DFT results

LDA run on hexagonal-diamond Ge (P63/mmc, no. 194), (10-10)-plane biaxial strain: -2.4% finished: E_strain = 13.49 meV atom⁻¹, mean biaxial stress (tension positive) = -4.005 GPa
SCAN run on Cd4S3Se (P3m1, no. 156) finished: calculated E_g^dir = 1.181 eV
GGA-PBE run on AgInCu (I4mm, no. 107) (remark: doubtful) finished: average v_F = 11.77 10⁵ m/s
SevenNet-0+D3(BJ) (machine-learned potential) run on KNbO3 (Pm-3m) (remark: without LO-TO splitting) finished: highest-frequency Γ mode without LO–TO splitting = 470 cm-1 [experiment: highest zone-centre phonon = 815 cm⁻¹ (cubic, 1180 K, LO3 mode, IR reflectance)]
GGA-PBE run on Ga3CrZr4 (I4/mcm, no. 140) finished: net magnetization = 0.0 μ_B/atom
CHGNet 0.3.0 (machine-learned potential) run on dhcp La (P63/mmc, no. 194) finished: mean atomic volume = 38 Å³ per atom [experiment: volume = 37.42 Å³/atom (diffraction)]
vdW-DF-cx run on Zr3CN2 (C2/m, no. 12), C2/m ordering, 50% unlike pairs finished: electronic density of states near the Fermi level (within about 0.4 eV) = 0.288 states/eV per atom, total energy minus that of the C2/m configuration in which 44% of pairs are unlike = 0.693 meV atom⁻¹
LDA run on MgZn2S3 (Cc) finished: mean atomic volume = 20 Å³ per atom
MEAM (force field) run on hcp Co finished: mean atomic volume = 11 Å³ per atom [experiment: volume = 11.07 Å³/atom (diffraction)]
r²SCAN run on TaO2Br (P4/mmm, no. 123) finished: crystal density = 6.186 g cm⁻³, ⟨d_NN⟩ = 2.107 Å, lattice parameter along the a axis = 3.860 Å, unit-cell edge length c = 5.275 Å, avg. NN distance at the Br site (2 neighbors) = 2.637 Å
r²SCAN run on AlGa4P2As3 (I-4m2, no. 119) finished: calculated E_g^dir = 1.715 eV
MACE-MPA-0 (machine-learned potential) run on ZrFe2SrO6 (Imm2, no. 44), biaxially strained by +1% in the (001) plane, cell otherwise fixed finished: E_strain = 2.180 meV atom⁻¹, mean biaxial stress (tension positive) = 2.859 GPa
r²SCAN run on Ni2K3O4 (Cmcm, no. 63) finished: max. atomic spin moment m_s = 0.520 μB
PET-MAD-S 1.6 (machine-learned potential) run on AsRuO3 (R3m, no. 160), (0001)-plane biaxial strain: +0.8% finished: E_strain = 0.945 meV atom⁻¹, mean biaxial stress (tension positive) = 1.437 GPa
GGA-PBEsol run on AlGa3In2As6 (P3m1, no. 156), biaxially strained by +1% in the (0001) plane, cell otherwise fixed finished: E_strain = 2.142 meV atom⁻¹, mean biaxial stress (tension positive) = 1.465 GPa
GGA-PBE run on PtSi2C2Sn (Imm2), -1% uniaxial strain along [100] finished: distance from platinum to the furthest atom in its first coordination sphere = 2.385 Å, avg. transverse strain ε_T = 0.160 %
r²SCAN+D3(BJ) run on Al2Ga6TeSe7 (P3m1, no. 156), (10-10)-plane biaxial strain: -1% finished: unit-cell edge length c = 32.15 Å, crystal density = 4.810 g cm⁻³, ⟨d_NN⟩ = 2.455 Å, min. Al–1NN distance = 2.442 Å, distance from aluminum to the furthest atom in its first coordination sphere = 2.476 Å, ε_⊥ (normal to the (10-10) plane) = 0.395 %
AM05 run on tetragonal LaOCl (P4/nmm), -1.5% biaxial strain in the (001) plane finished: E_strain = 3.715 meV atom⁻¹, mean biaxial stress (tension positive) = -2.114 GPa
LDA run on WMoTe4, sheet finished: calculated E_g^dir = 1.170 eV
MACE-MPA-0 (machine-learned potential) run on Al4Cu3Ti7 (P4mm, no. 99), (001)-plane biaxial strain: -1% finished: mean atomic volume = 15 Å³ per atom
GGA-PBE run on C14 Laves phase Fe2Nb (P63/mmc, no. 194), (0001)-plane biaxial strain: +2% finished: lattice parameter along the a axis = 4.890 Å, unit-cell edge length c = 7.730 Å, crystal density = 8.490 g cm⁻³, ⟨d_NN⟩ = 2.530 Å, min. Nb–1NN distance = 2.782 Å, distance from niobium to the furthest atom in its first coordination sphere = 2.979 Å [experiment: unstrained Fe2Nb (C14 (MgZn2 type), P63/mmc): a = 4.83, c = 7.88 Å]
HSE run on WSSe, sheet finished: calculated E_g^dir = 2.127 eV
revPBE run on Al3PAs2 (Imm2, no. 44) (remark: doubtful: it includes the strain energy of another functional's geometry) finished: ΔE_f = -0.5 eV atom⁻¹
GGA-PBE run on ScGaN2 (R-3m) (remark: doubtful) finished: low-frequency dielectric constant = 227